1. hexagonal Al₃NiCa₃Si₂ (space group P-62m): r2SCAN a 6.865 angstrom, cell parameter along the c axis 4.302 angstrom, density ρ 2.988 g cm⁻³, mean nearest-neighbor separation 2.744 angstrom
2. hexagonal Ir₆WNb (space group P-6m2): r2SCAN+D3(BJ) average volume per atom 14.5 Å³/atom
3. hexagonal triiodoborane (BI₃) (space group P6₃/m), under 8 GPa: HSE06+D3 average volume per atom 27.1 Å³/atom [experiment: BI3 (P63/m) at ambient pressure: volume 38.96 Å³/atom (diffraction)]
4. orthorhombic GaAg₂MgBa (space group Imm2): PBEsol electronic density of states near the Fermi level (within about 0.2 eV) 0.626 states/eV per atom, direction-averaged ωp 4.478 eV, direction-averaged resistivity scaling figure of merit (ρ0λ) 14.83 10⁻¹⁶ Ω m²
5. tetragonal Ni₇Ag (space group P4/mmm), in the unit cell of AgCu₇: LDA net spin moment 0.50 μB per atom
6. tetragonal RuIrCaGe₂ (space group I-4m2): optB88-vdW frequency of the lowest Γ-point optical mode (negative values denote imaginary frequencies) 113.3 cm-1
7. monoclinic RbSbO₂ (space group C2/c): r2SCAN Debye temperature (elastic) 217.1 K
8. monoclinic HfSnO₃ (space group P2₁/m): PET-OMat-S (machine-learned potential) shear modulus (VRH average) 50.47 GPa, E_Hill 124.9 GPa, ν_VRH 0.238, longitudinal acoustic velocity (polycrystalline average) 4.341 km/s, isotropic aggregate VS 2.546 km/s, Debye temperature (elastic) 342.9 K
9. rhombohedral ordered ScSi₀.₅Ge₀.₅Te₃ (space group R3): rVV10 frequency of the lowest Γ-point optical mode (negative values denote imaginary frequencies) 57.58 cm-1
10. SrIrSn (space group P4/nmm): HSE06 average volume per atom 25.6 Å³/atom
11. orthorhombic CdBa₂O₃ (space group Immm): r2SCAN density ρ 6.599 g cm⁻³, mean nearest-neighbor separation 2.501 angstrom, a 3.655 angstrom, b-axis length 5.372 angstrom, cell parameter along the c axis 11.15 angstrom, average distance from the Ba site to its 6 nearest neighbors 2.705 angstrom
12. tetragonal Ag₄Ti₃Sc (space group I4mm), in the unit cell of Zr₃ScAg₄: r2SCAN frequency of the lowest Γ-point optical mode (negative values denote imaginary frequencies) 54.93 cm-1
13. Cu2Ni (space group Cmcm): BEEF-vdW theoretical band gap 0.00 eV
14. Na2Bi2O2SSe (space group P4mm), -0.75% uniaxial strain along [001]: OFR2 average volume per atom 18.7 Å³/atom
15. monoclinic ordered Mo₀.₅W₀.₅Se₀.₇₅S₁.₂₅ (space group Cm): r2SCAN+D3(BJ) average volume per atom 18.9 Å³/atom
16. monoclinic Hg₃Se₂Te (space group C2): PBEsol hole effective mass mh* harmonically averaged over directions 0.613 mₑ, shear modulus (VRH average) 14.24 GPa, E_Hill 36.72 GPa, ν_VRH 0.290, longitudinal acoustic velocity (polycrystalline average) 2.304 km/s
17. trigonal KGeO₆I (space group P312): PBEsol frequency of the lowest Γ-point optical mode (negative values denote imaginary frequencies) 103.4 cm-1, average ε∞ 3.139, long-wavelength index of refraction (isotropic average) 1.772, birefringence Δn (ne − no) -0.301
18. orthorhombic SnNbTi₂ (space group Ama2), in the unit cell of Ti₂VSn: PBEsol (remark: doubtful) resistivity ρ at 300 K 128.5 μΩ-cm
19. monoclinic Ir₅Ta (space group C2/m): MACE-MPA-0 (machine-learned potential) heat of formation -0.36 eV atom⁻¹
20. SrPtGa3 (space group I4mm): AM05 average volume per atom 20.1 Å³/atom
21. B3N2P (space group I-4m2), at 9 GPa: GFN1-xTB (tight binding) (remark: without LO-TO splitting) ω_max(Γ) 1019 cm-1
22. tetragonal AlMgSr₂ (space group P4mm): r2SCAN frequency of the lowest Γ-point optical mode (negative values denote imaginary frequencies) 54.10 cm-1
23. tetragonal ordered Sn₀.₁Ge₀.₃Si₀.₆ (space group I-4m2), under uniaxial strain of -1% in the [110] direction: PBE0 theoretical band gap 1.45 eV
24. trigonal ordered Ge₀.₅SiSn₀.₅C (space group P3m1): HSE12s theoretical band gap 0.00 eV
25. MgZn3STe3 (space group Pmm2): SevenNet-0 (machine-learned potential) isotropic aggregate VS 1.749 km/s, Debye temperature (elastic) 193.0 K
26. HfNbMo2C4 (space group Cmmm): PBEsol average volume per atom 10.8 Å³/atom
27. tetragonal ordered PbS₀.₅Se₀.₂₅Te₀.₂₅ (space group P4mm): LAK heat of formation -0.65 eV atom⁻¹
28. monoclinic ordered LaHf₀.₇₅Zr₀.₂₅Ge (space group C2/m): MACE-MPA-0 (machine-learned potential) isotropic aggregate VS 1.906 km/s, Debye temperature (elastic) 215.0 K
29. tetragonal ordered Mg₀.₅Zn₀.₅Y (space group P4/mmm): HSE06 electronic density of states near the Fermi level (within about 0.2 eV) 0.695 states/eV per atom, average Fermi velocity 3.423 10⁵ m/s, shear modulus (VRH average) 22.37 GPa, E_Hill 58.30 GPa, second-order elastic constant C11 70.66 GPa, second-order elastic constant C12 32.38 GPa
30. Fe2NiGa (space group F-43m): r2SCAN (remark: without LO-TO splitting) ω_max(Γ) 274 cm-1
31. monoclinic Tl₃Y₂LaSe₆ (space group C2/m): PBEsol bulk modulus B 43 GPa
32. trigonal AlGa₄BP₆ (space group P3m1): PET-MAD-S 1.6 (machine-learned potential) (remark: without LO-TO splitting) ω_max(Γ) 719 cm-1